Computed values

Task: estimate the an estimate of Ce³⁺'s light (r2SCAN+U ΔSCF and a learned potential's force constants, scaled to measurement) result for La9Gd3OCl34 (#6).
Answer: estimated Ce³⁺ 5d→4f emission energy 3.49 eV

Q: What does an estimate of Ce³⁺'s light (r2SCAN+U ΔSCF and a learned potential's force constants, scaled to measurement) give for CaLuAlO4 (#62)?
A: The estimated Ce³⁺ 5d→4f emission energy is 2.86 eV.

Q: What does an estimate of Ce³⁺'s light (r2SCAN+U ΔSCF and a learned potential's force constants, scaled to measurement) give for CaMgW2O8 (#14)?
A: The estimated Ce³⁺ 5d→4f emission energy is 3.12 eV.

Q: What does an estimate of Ce³⁺'s light (PBEsol ΔSCF and a learned potential's force constants, scaled to measurement) give for GdLu2H3O3 (#44)?
A: The estimated Ce³⁺ 5d→4f emission energy is 2.17 eV.

Task: estimate the an estimate of Ce³⁺'s light (r2SCAN+U ΔSCF and a learned potential's force constants, scaled to measurement) result for CaAlBO4 (#62).
Answer: estimated Ce³⁺ 5d→4f emission energy 3.22 eV

Q: What does an estimate of Ce³⁺'s light (r2SCAN+U ΔSCF and a learned potential's force constants, scaled to measurement) give for K3GdBr6 (#14)?
A: The estimated Ce³⁺ 5d→4f emission energy is 3.42 eV.